Computed values

Sr3TaO5 (P4/mmm)
functional: r2SCAN
net magnetic moment: 0.0 μB/atom

Li4Al3H3 (R-3m), without spin polarization
functional: r2SCAN+rVV10
volume: 11 Å³/atom

AlRuO3 (P21212)
functional: r2SCAN
net magnetic moment: 0.0 μB/atom

NiTiC12F6 (P-3)
functional: r2SCAN+rVV10
density: 3.02 g/cm³
energy above competing phases: 40 meV/atom
cohesive energy: 6.61 eV/atom
states at Fermi level: 0.09 per eV per atom

Al2VO4 (Imma), (001) surface
functional: r2SCAN
ionization energy: 5.7 eV

RhTiS3 (P21/c)
functional: r2SCAN+rVV10
density: 4.98 g/cm³
energy above competing phases: 97 meV/atom
cohesive energy: 5.06 eV/atom
states at Fermi level: 0.36 per eV per atom

TlYNbO2 (P3)
functional: r2SCAN
formation energy: -2.2 eV/atom

AgCu2Se2 (Pmma)
functional: r2SCAN
formation energy: -0.1 eV/atom

Li5Nb6O18 (P1)
functional: r2SCAN
volume: 11 Å³/atom

Fe5AgSe2 (P4/mmm)
functional: r2SCAN+rVV10
density: 6.21 g/cm³
energy above competing phases: 271 meV/atom
cohesive energy: 4.07 eV/atom
states at Fermi level: 0.78 per eV per atom

MoPt3P5 (P-3)
functional: r2SCAN+rVV10
net magnetic moment: 0.1 μB/atom

V3Fe3Sn4 (C2/m)
functional: r2SCAN
remark: the magnetic order is undecided
largest atomic moment: 2.63 μB
magnetisation: 0.00 T
size of the spin polarisation at Fermi level: 0.00 %

ZnFeScO4 (P4122)
functional: r2SCAN+U
density: 4.84 g/cm³

Ni3AlO6 (R3)
functional: r2SCAN
density: 5.61 g/cm³
cohesive energy: 5.05 eV/atom
states at Fermi level: 0.39 per eV per atom

Ca2RuIn (R3m)
functional: r2SCAN
density: 4.62 g/cm³
energy above competing phases: 70 meV/atom
cohesive energy: 3.50 eV/atom
states at Fermi level: 0.99 per eV per atom

Co18Ni8Sn (Im-3m), double counting: fixed, bands: pbesol, kelvin: 600
functional: PBEsol+DMFT at 600 K with a fixed double counting
magnetic ions' share of the states at the poorer edge of the gap by DMFT, taken as 0 if there is no gap or a wide band sets it: 0.00 %
mean lasting moment of the Co atoms by DMFT: 1.27 μB

MoBr4Cl (P-1)
functional: r2SCAN+U+rVV10
remark: not an altermagnet
spin polarisation of a current along its best direction: 0.00 %
largest altermagnetic splitting: 0.00 eV
mean altermagnetic splitting: 0.000 eV

V3Se5 (C2/m)
functional: r2SCAN+rVV10
volume: 20 Å³/atom

AgZnBSe3 (P21)
functional: r2SCAN+rVV10
calculated least direct gap: 1.91 eV

RbPO3 (Cmcm)
functional: r2SCAN
density: 2.91 g/cm³
energy above competing phases: 67 meV/atom
cohesive energy: 4.91 eV/atom

FeGa2Sn (P4/nmm)
functional: r2SCAN
remark: the magnetic order is undecided
largest atomic moment: 2.70 μB
magnetisation: 0.39 T
size of the spin polarisation at Fermi level: 0.00 %
lead of parallel spins over the best other order: 1 meV per magnetic atom

Sc2O3 (R-3c), without spin polarization
functional: r2SCAN+U
volume: 12 Å³/atom
measured: Sc2O3 (Ia-3): volume 11.96 Å³/atom (diffraction)

Na2OsF7 (Fd-3m)
functional: r2SCAN
formation energy: -2.4 eV/atom

CoMoN2 (P63/mmc)
functional: PBEsol
calculated band gap: 0.0 eV